When ZnTe (F-43m) is measured, the volume is 28.22 Å³/atom (diffraction). With AFQMC, we obtain for zinc blende ZnTe an atomic volume of 28 Å3/atom.

With r2SCAN+rVV10, we obtain for Mg3Pb2HgS6 [P3m1] an atomic volume of 27 Å3/atom.

With DFT (r2SCAN), we obtain for Rb3Al2GaBi3H3 [R3] an atomic volume of 28 Å3/atom.

Calculations on MgYPdAu [F-43m, cubic] with SG4 yield an atomic volume of 19 Å3/atom.

Calculations on CaMgRh2C2 [Fmmm, orthorhombic] with SevenNet-l3i5 (machine-learned potential) yield an atomic volume of 15 Å3/atom.

Calculations on Mg3Se2Te [Imm2, orthorhombic] with DFT-PBEsol yield an atomic volume of 28 Å3/atom.

Calculations on Li2GeSe2Te [Imm2] (+1.5% biaxial strain in the (001) plane) with AM05 yield an atomic volume of 26 Å3/atom.

Calculations on SrTiF5 [C2/c, monoclinic] (P = 4.5 GPa) with DFT-PBEsol yield an atomic volume of 13 Å3/atom.

With MS0, we obtain for Mg2CdZn2S5 [R3m, rhombohedral] an atomic volume of 22 Å3/atom.

Calculations on double perovskite Ba2ScTaO6 [Fm-3m] with MACE-MPA-0 (machine-learned potential) yield an atomic volume of 14 Å3/atom.

With PBEsol+D3, we obtain for SrGaAlS4 [P4/nbm, tetragonal] an atomic volume of 22 Å3/atom.

With Tersoff (force field), we obtain for Ge3Si7 [R3m, rhombohedral] (-0.75% equibiaxial strain in (0001)) an atomic volume of 21 Å3/atom.

Calculations on RbOsF6 [R-3m, rhombohedral] with DFT (r2SCAN) yield an atomic volume of 16 Å3/atom.

With r2SCAN+D3(BJ)-ATM, we obtain for Ru3As10P2 [P-1, triclinic] an atomic volume of 18 Å3/atom.

Calculations on HfZrO4 [P-4m2, tetragonal] (P = 2.5 GPa) with vdW-DF3-opt2 yield an atomic volume of 11 Å3/atom.

With DFT-PBEsol, we obtain for ScFeO3 [Amm2, orthorhombic] (remark: not the ground state) an atomic volume of 12 Å3/atom.